Computed values

PBEsol run on BaPb (space group Cmcm) (remark: doubtful) finished: mean Fermi velocity = 3.632 10⁵ m/s
LDA run on Heusler TiCo2Sn finished: mean Fermi velocity = 3.021 10⁵ m/s, largest spin moment on one atom = 1.070 μB; vs observed: ordered moment 1.03 μB (for Co, Moment per Co)
PBEsol run on AgAl (space group R-3m) (remark: doubtful) finished: mean Fermi velocity = 8.475 10⁵ m/s
PBE run on Au3Cu (space group Pm-3m) (remark: doubtful) finished: mean Fermi velocity = 8.138 10⁵ m/s
rVV10 run on ordered RuGe0.5Si0.5 (space group P4/mmm) (remark: doubtful) finished: mean Fermi velocity = 7.923 10⁵ m/s
r2SCAN run on NaPb3 (space group Pm-3m) (remark: doubtful) finished: mean Fermi velocity = 6.310 10⁵ m/s
rSCAN run on TaPbPCl (space group P3m1) (remark: doubtful) finished: mean Fermi velocity = 5.368 10⁵ m/s
PBEsol run on InBi (space group P4/nmm) (remark: doubtful) finished: mean Fermi velocity = 6.577 10⁵ m/s
PBE run on PtNiGeSi (space group P4mm) finished: mean Fermi velocity = 6.434 10⁵ m/s
PBEsol run on AuCu3-type ScIn3 (remark: doubtful) finished: mean Fermi velocity = 5.750 10⁵ m/s
PBE+SOC run on tetragonal HfH2 (remark: doubtful) finished: mean Fermi velocity = 4.177 10⁵ m/s
PBEsol run on TaNbAsP (space group Imm2) (remark: doubtful) finished: mean Fermi velocity = 3.234 10⁵ m/s
PBEsol run on SbSe3 (space group P4/mmm) (remark: doubtful) finished: mean Fermi velocity = 10.58 10⁵ m/s
PBEsol run on MnCoPdNi (space group Pmm2) finished: mean Fermi velocity = 2.619 10⁵ m/s, spin polarisation near the Fermi level = -39.98 %, largest spin moment on one atom = 3.321 μB